DFT results

crystal, space group, case, measured, functional, remark, result
HfNbZr2Ti2N6, Amm2, -, -, DFT (r2SCAN), -, density of states N(E) averaged over approximately E_F ± 0.4 eV 0.385 states/eV per atom; ΔH_mix relative to HfZrTiN3 (I4mm) and NbZrTiN3 (I4mm) 4.338 meV/atom
ilmenite-type ZnTiO3(11-20), -, film thickness 7.6 Å, -, DFT (PBEsol), -, electron affinity 3.99 eV
SbAs7, Pm, "Si_{As} (site 7 of 7), substituted fraction x = 1/28", -, DFT (LDA), doubtful: it includes the strain energy of another functional's geometry, ΔE_sub 0.22 eV
InGaSbAs, P3m1, "(11-20) surface, 6.6 Å film", -, CHGNet 0.3.0 (machine-learned potential), -, surface energy σ 0.18 J m⁻²
ordered In0.625Ga0.375N, P-4, "Ga_{In}⁰ (site 1 of 4), simulation box of 32 atoms", -, DFT (PBE), -, mean radial displacement of the defect's first coordination shell (positive outward) -0.156 Å; maximum host-atom displacement 0.158 Å
WMo3S4Se4, P3m1, "P substituting for Se (site 4 of 4), 8.33% P", -, DFT (PBEsol), doubtful, total spin moment m_s of the cell 0.010 μB; maximum site-projected spin moment 0.002 μB
iridarsenite (IrAs2), P2_1/c, -, volume = 17.34 Å³/atom (diffraction), SevenNet-0 (machine-learned potential), -, mean atomic volume 18.1 Å³ per atom
ordered Ca0.75Sr0.25, Pm-3m, "v_{Sr}⁰, simulation box of 32 atoms", -, DFT (r2SCAN), -, mean radial displacement of the defect's first coordination shell (positive outward) -0.040 Å; maximum host-atom displacement 0.040 Å
ordered Sn0.5Ge0.5O2(001), P-42_1m, film thickness 18.3 Å, -, PBE+D3(BJ), -, ionization energy 5.70 eV
MgSiN2(11-20), R3m, film thickness 6.2 Å, -, HSE06@PBE, -, ionization energy 5.84 eV
RbAuSe, Cmcm, "Rb_{Au}⁰, (001) biaxial strain ε = +1.5%, 24-atom cell, relative to the pure elements", -, DFT (LDA), doubtful: it includes the strain energy of another functional's geometry, defect formation energy -1.26 eV
YTaO4(100), I-4m2, film thickness 6.0 Å, -, DFT (PBE), -, mean nearest-neighbour (NN) spacing 1.983 Å; geometric slab thickness excluding atomic radii 5.338 Å; separation of the closest pair of atoms 1.848 Å